DFT results

Compound & Symmetry & lab value & Theory & Mean atomic volume [Å³ per atom] \\
\hline
rhombohedral AsSbSnZn & R3m & - & PBEsol & 28 \\
Al3GaPN3 & P63mc & - & PET-MAD-S 1.6+D3(BJ) (machine-learned potential) & 13 \\
InGaSc2O6 & R3 & - & PBE & 12 \\
monoclinic C$_{5}$Si$_{5}$Sn$_{2}$ & Cm & - & r2SCAN & 18 \\
Td-tungsten diselenide & - & WSe2 (P63/mmc): volume = 20.26 Å³/atom (diffraction) & PET-OMat-S+D3(BJ) (machine-learned potential) & 20 \\
ZrTi2Ta2N5 & Immm & - & PET-OMat-S (machine-learned potential) & 11 \\
monoclinic MoNi$_{4}$Re & C2/m & - & PBE & 12 \\
paraguanajuatite (bismuth(III) selenide) & - & volume = 28.38 Å³/atom (diffraction) & PBE+D3(BJ) & 28 \\
cubic Cs$_{2}$GeI$_{6}$Pb & Fm$\bar{3}$m & - & PET-OMat-S (machine-learned potential) & 48 \\
cubic TaW$_{3}$ & Fm$\bar{3}$m & - & PET-OMAD-S (machine-learned potential) & 16 \\
tetragonal O$_{6}$ScSr$_{2}$Ta & P4/mmm & - & PBEsol & 13 \\
CdCl2-type cadmium(II) bromide & - & - & CHGNet 0.3.0+D3(BJ) (machine-learned potential) & 30 \\
orthorhombic MoTaW$_{3}$ & Fmm2 & - & PET-OMat-S (machine-learned potential) & 16 \\
ZrSn2PtSe8 & P2/m & - & PET-MAD-S 1.6+D3(BJ) (machine-learned potential) & 25 \\
rhombohedral Ge$_{2}$Hf$_{2}$NiPt & R3m & - & PBEsol & 18 \\
orthorhombic HInO$_{2}$ & Pmn2$_{1}$ & volume = 9.80 Å³/atom (diffraction) & MACE-MPA-0 (machine-learned potential) & 10 \\
tetragonal Co$_{2}$SiSnV$_{2}$ & P$\bar{4}$m2 & - & PW91 & 15 \\
monoclinic AlAuS$_{3}$ & Cc & - & PET-OMat-S (machine-learned potential) & 21 \\
orthorhombic platinum silicide & - & volume = 14.79 Å³/atom (diffraction) & PBEsol & 15 \\
tetragonal strontium hafnate & - & - & MACE-MPA-0 (machine-learned potential) & 14 \\
wurtzite MgTe & P63mc & volume = 33.00 Å³/atom (diffraction) & PBEsol & 33 \\
Sc4As3P & Pm-3m & - & r2SCAN & 20 \\
In5P2Sb3 & Imm2 & - & PBEsol & 31 \\
monoclinic ordered In$_{0.75}$Ga$_{0.25}$P & Cm & - & r2SCAN & 24 \\